DFT results

Q: What does SevenNet-0 (machine-learned potential) give for a neutral N interstitial defect in HfTiMo2Si4 [Pm] (32-atom cell, from the pure elements)?
A: The ΔE_f is 0.15 eV.

Q: What does DFT (r2SCAN) give for the neutral N vacancy in alpha-Li3N (32-atom cell, N-rich) (remark: doubtful: it includes the strain energy of another functional's geometry)?
A: The ΔE_f is 3.39 eV.

Task: estimate the MACE-MPA-0 (machine-learned potential) result for CdSnO3 [R32].
Answer: bulk modulus B_0 138 GPa
As measured, CdSnO3 (phase not stated) has a bulk modulus of 185 GPa.

Q: What does DFT (PBEsol) give for O substituting for N in Zr3CN2 [I4/mmm] (1 in 10)?
A: The DOS near E_F (about ±0.4 eV) is 0.256 states/eV per atom.

Q: What does PET-MAD-S 1.6 (machine-learned potential) give for Cs3KCl4 [Pm-3m]?
A: The transverse wave speed c_T in a polycrystalline solid is 1.574 km/s and the Debye temperature from elastic constants is 152.2 K.

Q: What does DFT (PBE) give for TiCoSi [P-62m]?
A: The average volume per atom is 13.0 Å^3/atom.

Q: What does DFT (PBEsol) give for a (001)-oriented surface of HfTa2Si6 [C222] (19.9 Å film)?
A: The E_vac − E_F is 4.25 eV.

Q: What does PBEsol+D3(BJ) give for a (11-20)-oriented surface of MgZnO2 [R-3m] (8.9 Å film)?
A: The E_vac − E_VBM is 4.77 eV.

Q: What does DFT (PBE) give for a neutral W antisite on the Al site (site 4 of 5) in WMoAl10 [P312] (36-atom cell)?
A: The DOS near E_F (about ±0.4 eV) is 0.288 states/eV per atom.

Task: estimate the DFT (PBE) result for a neutral Li antisite on the Mg site in Li3Mg2 [P-1] (35-atom cell).
Answer: average outward relaxation of the first-neighbor shell around the defect -0.015 Å and maximum change in position of a host atom 0.085 Å

Task: estimate the DFT (PBE) result for a (10-10)-oriented surface of TiCrS2 [P-3m1] (5.9 Å film).
Answer: net magnetization 0.99 μB per atom

Task: estimate the r²SCAN+SOC result for a (110)-oriented surface of α-WB (6.6 Å film).
Answer: E_vac − E_F 4.62 eV

Task: estimate the RPBE result for HfNb2MnP2 [Pmn2_1].
Answer: DOS near E_F (about ±0.4 eV) 0.578 states/eV per atom, electron spin polarization in an energy window around E_F 2.76 % and highest spin moment of any atom 1.934 μ_B

Q: What does DFT (PBEsol) give for a (110)-oriented surface of FeCoB [Fmmm] (7.1 Å film)?
A: The surface energy σ is 3.01 J m⁻².

Task: estimate the WC result for a (001)-oriented surface of Fe2Pt3Ni [P2/m] (13.2 Å film).
Answer: theoretical electronic band gap 0.00 eV

Task: estimate the DFT (PBE) result for a (001)-oriented surface of alpha-PbO2-type SnO2 (7.9 Å film).
Answer: E_vac − E_VBM 7.07 eV
As measured, SnO2 (rutile, P42/mnm) has an ionisation energy of 8.5 eV.